Simulation summary

Bi1 K1 S1 Se1 (R3m)
functional: HSE06 hybrid DFT
ΔH$_{f}$: -0.84 eV/atom

Co8 Ta3 Ti1 (P$\bar{4}$m2), neutral Ti on the Ta site (next to 12 Co and 4 Ta), 24-site supercell
functional: PBEsol+DMFT
largest screened d-shell local moment in the paramagnetic phase: 0.294 Bohr magnetons
maximum instantaneous local moment of a d shell: 1.623 Bohr magnetons

Sr2ZnO3 (C2/c), (001) surface, 11.8 Å film
functional: optB88-vdW
valence band maximum below the vacuum level: 4.70 eV

Ag3 Cl4 Li1 (I$\bar{4}$2m)
functional: r2SCAN meta-GGA
volume per atom: 25.0 Å³/atom

Ge2 Mn1 O7 Sr2 (P$\bar{4}$2$_{1}$m), substitutional N impurity at the O site (site 2 of 3), 1 out of 28
functional: r2SCAN+rVV10
computed largest spacing between adjacent energy levels near the Fermi level: 1.496 eV
computed E$_{gap}$ (HOMO-LUMO): 0.000 eV
experiment: undoped Ge2 Mn1 O7 Sr2 (P-421m): band gap 3.5 eV (powder, diffuse reflectance)

Bi2 Nb4 Si1 (I4/mcm)
functional: DFT (PBEsol)
D(E) averaged from about 0.4 eV below to about 0.4 eV above E$_{F}$: 0.585 states/eV per atom
shear modulus (VRH average): 74.91 GPa
Young's modulus (Voigt–Reuss–Hill average): 187.7 GPa
elastic stiffness coefficient c$_{11}$: 196.2 GPa
elastic stiffness coefficient c$_{12}$: 74.00 GPa
elastic stiffness coefficient c$_{13}$: 83.39 GPa

Ag1 Cu1 Hf1 In1 (110) (F$\bar{4}$3m), 9.2 Å thick film
functional: HSE06 hybrid DFT
computed band-gap energy: 0.00 eV

Ag1 La2 Ni3 Si4 (P$\bar{4}$m2), neutral Ag self-interstitial, vs. pure elements, 30 atoms/cell
functional: HSE06 hybrid DFT
remark: doubtful: it includes the strain energy of another functional's geometry
defect formation enthalpy ΔH$_{f}$: 1.73 eV

cubic Laves phase NbCo$_{2}$, substitutional Zr impurity at the Co site, 6.25% Zr doping
functional: TM
D(E) averaged from about 0.4 eV below to about 0.4 eV above E$_{F}$: 1.444 states/eV per atom

K2 Te3 (Pnma), substitutional Ra impurity at the K site, 1 out of 16
functional: PET-MAD-S 1.6 (machine-learned potential)
substitutional energy: -1.23 eV

BaH4O2Br2 (C2/c), neutral H vacancy (site 2 of 2), 36-atom cell
functional: PBE0
computed E$_{gap}$ (HOMO-LUMO): 3.329 eV
total spin magnetic moment of the cell: 1 Bohr magnetons
maximum atom-resolved spin moment: 0.506 Bohr magnetons

As3 La8 N1 P3 (R$\bar{3}$m), neutral La-site vacancy (5-fold site), 30-site supercell
functional: r2SCAN meta-GGA
mean outward NN displacement Δr around the defect: 0.159 Å
greatest distance moved by any host atom: 0.417 Å

Mo1 Se8 Ti2 Zr1 (C2/m)
functional: HSE06 hybrid DFT
magnetic moment: 0.18 μB per atom

Cu1 Ni1 Ru1 (P3m1), substitutional Ag impurity at the Ru site, 1 out of 9
functional: DFT (PBEsol)
remark: doubtful
substitutional energy: 0.59 eV

Co1 K2 Pd2 S4 (110) (Fmmm), 10.5 Å thick film
functional: HSE06 hybrid DFT
electron affinity (EA): 3.67 eV

Al2 P2 Sr1 (P6$_{3}$/mmc), substitutional Si impurity at the Al site, 1 out of 12
functional: r2SCAN meta-GGA
substitutional energy: 1.47 eV

Hf1 Pd1 Te4 (P$\bar{3}$m1), substitutional P impurity at the Te site (next to 3 Pd), 1 out of 16
functional: r2SCAN+SOC
remark: doubtful: it includes the strain energy of another functional's geometry
substitutional energy: 0.74 eV

Nb1 Ta1 Ti1 (100) (I4mm), 4.9 Å thick film
functional: r2SCAN meta-GGA
surface energy per unit area: 2.13 J m-2

ScTi2Al4 (I4/mmm), W substituting for Ti, 1 in 8
functional: HSE06 hybrid DFT
D(E) averaged from about 0.4 eV below to about 0.4 eV above E$_{F}$: 0.529 states/eV per atom

Pd2InO4 (C2/c), Sn substituting for In, 1 in 4
functional: PBEsol+DMFT
largest screened d-shell local moment in the paramagnetic phase: 0.102 Bohr magnetons
maximum instantaneous local moment of a d shell: 0.995 Bohr magnetons

InBr3 (C2/m), sheet, 3 layers
functional: PBEsol+D3
electron affinity (EA): 4.50 eV

CsBeBr3 (Cmc21), S substituting for Br (next to 2 Be), 1 in 18
functional: PBEsol+SOC
total spin magnetic moment of the cell: 0.995 Bohr magnetons
maximum atom-resolved spin moment: 0.433 Bohr magnetons
largest orbital moment magnitude on any atom: 0.009 Bohr magnetons

Hf3 Mo1 Ru2, (110) film, thickness of about 11 Å, with substitution of the outermost Ru by Fe
functional: DFT (PBEsol)
D(E) averaged from about 0.2 eV below to about 0.2 eV above E$_{F}$: 1.071 states/eV per atom
spin polarisation of the electronic states near the Fermi level: -11.52 %
maximum atom-resolved spin moment: 1.320 Bohr magnetons

MoSi2-type OsAl$_{2}$
functional: HSE06 hybrid DFT
computed band-gap energy: 1.02 eV